Computed values

ordered CdSe0.4Te0.6 [No. 119] by r2SCAN => computed largest spacing between adjacent energy levels near the Fermi level 0.889 eV, computed E_LUMO − E_HOMO 0.889 eV; vs experiment: CdSe0.4Te0.6 (alloy): band gap 1.32 eV (minimum of gap versus composition)
Si3GeSn2 [Imm2], (100) surface, 6.1 Å film, hydrogen-capped by PBE => computed minimum direct band gap 1.155 eV
ordered InP0.5Sb0.5 [No. 160], (11-20) face, film 8.8 angstroms in thickness by r2SCAN => electron affinity 3.8 eV
ZrGe2Si3N8 [No. 6], V_N⁰ (site 1 of 8), 42-atom supercell by PBEsol => mean outward displacement of first-shell atoms from the defect site -0.084 Å, maximum host-atom displacement 0.243 Å
β-NaFeO2-type zinc germanium nitride, (100) face, film 11.0 angstroms in thickness by HSE06@PBE => computed minimum direct band gap 2.166 eV; vs experiment: bulk ZnGeN2 (Pna21): band gap 3.2 eV
ordered W0.5Mo0.5Si2, (010) thin film, approximately 8 Å in thickness, {001}-oriented with respect to the parent tetragonal axes by PBEsol => work function φ 4.5 eV
2H-molybdenum disulfide [No. 194], Fe_Mo, 1-in-8 doping, with +0.75% equibiaxial strain parallel to (0001) by PBE+D3(BJ) => M_tot per cell 2 μB, maximum local spin moment 1.776 μB
ordered In0.5Ga0.5Sb [No. 31], (100) face, film 6.7 angstroms in thickness by PBEsol => VBM depth below vacuum 4.9 eV
Heusler MnNi2Si, V_Si⁰, 32-atom cell, chemical potentials of the pure elements by PET-OMat-S (machine-learned potential) => E_form 2.6 eV
ZrTiCl8 [P2] by PBE+D3(BJ) => mean separation ⟨d⟩ between titanium and its 6 closest neighbors 2.380 Å, mean separation ⟨d⟩ between zirconium and its 6 closest neighbors 2.495 Å
TaW2Ge2Si4 [No. 8] by PBEsol => density of electronic states g(E) within roughly 0.2 eV on either side of the Fermi level 0.284 states/eV per atom
Ti2NbAl9 [No. 12], Mn_Ti, site fraction 1/6 by PBEsol => density of electronic states g(E) within roughly 0.4 eV on either side of the Fermi level 0.358 states/eV per atom, spin polarisation near the Fermi level 3.47 %, M_tot per cell 1.92 μB, maximum local spin moment 2.074 μB
Li2ReCl6 [No. 148] by PBE+D3(BJ) => maximum local spin moment 2.198 μB
HfRu [No. 65], Au_Ru, 1-in-16 doping, with -2% equibiaxial strain parallel to (110) by r2SCAN => density of electronic states g(E) within roughly 0.4 eV on either side of the Fermi level 0.343 states/eV per atom
rock-salt sodium bromide, (110) face, film 12.6 angstroms in thickness by r2SCAN => VBM depth below vacuum 6.3 eV
AgAl4 [P-6m2], Ga substituting for Al (site 3 of 5), 1 in 32 by PBEsol => unit-cell edge length a 2.882 Å, c 22.74 Å, avg. dopant–NN distance (12 neighbors) 2.863 Å, ΔV/V (per-atom volumes) 0.150 %
CoNi2Al3 [No. 164], Au_Ni, Au doping level: 25% by optB88-vdW => density of electronic states g(E) within roughly 0.4 eV on either side of the Fermi level 0.539 states/eV per atom
Al3GaSb2As2 [Cmm2] by PET-OMAD-S (machine-learned potential) => E_f -0.2 eV/atom
BaAlSiH [No. 156], with +0.5% equibiaxial strain parallel to (0001) in the ordered crystal's frame by PBE => unit-cell edge length a 4.350 Å, c 5.186 Å; vs experiment: unstrained BaAlSiH (P3m1): a = 4.309 Å (powder)
Ti2CN [R-3m], (10-10) surface, 5.2 Å film by rev-vdW-DF2 (remark: doubtful: it includes the strain energy of another functional's geometry) => surface energy per unit area 4.0 J/m^2
ZrNbW2N4 [Pmm2] by PBEsol => density of electronic states g(E) within roughly 0.4 eV on either side of the Fermi level 0.267 states/eV per atom
ordered WSe1.25Te0.75 [No. 156], As_Te (site 2 of 3), site fraction 1/9 by PBE+D3(BJ) => unit-cell edge length a 3.351 Å, c 26.00 Å, avg. dopant–NN distance (3 neighbors) 2.551 Å, ΔV/V (per-atom volumes) -1.135 %
ordered AlAs0.25P0.75 [No. 221] by GFN1-xTB (tight binding) => volume 17 Å3/atom
L12 AlFe3, (111) face, film 10.4 angstroms in thickness by r2SCAN+rVV10 => magnetization M 1.8 μB/atom
ordered Hf0.5Zr0.5Cl4 [No. 1], Te_Cl (site 4 of 4), site fraction 1/24 by r2SCAN+rVV10 => M_tot per cell 1 μB, maximum local spin moment 0.475 μB
CuBi2 [No. 140], (101) face, film 11.0 angstroms in thickness by SevenNet-l3i5 (machine-learned potential) => surface energy per unit area 0.3 J/m^2
Cu3Sn [No. 59], (100) face, film 6.5 angstroms in thickness by MACE-MPA-0 (machine-learned potential) => surface energy per unit area 0.8 J/m^2
Mg2Cd4Te5S [No. 8] by PBE+D3(BJ) => CBM effective mass 0.10 mₑ
MoRuNi [No. 12] by r2SCAN => E_f 0.1 eV/atom
Mn2Co2Al3In [Fmmm] by PBE => mean separation ⟨d⟩ between indium and its 8 closest neighbors 2.580 Å
γ-Y2Si2O7 [P21/c], (010) surface, 5.4 Å film by r2SCAN => electron affinity 2.1 eV
MgInAlO4 [No. 160], Al_i⁰, 28-atom supercell by r2SCAN => computed largest spacing between adjacent energy levels near the Fermi level 2.469 eV, computed E_LUMO − E_HOMO 0.000 eV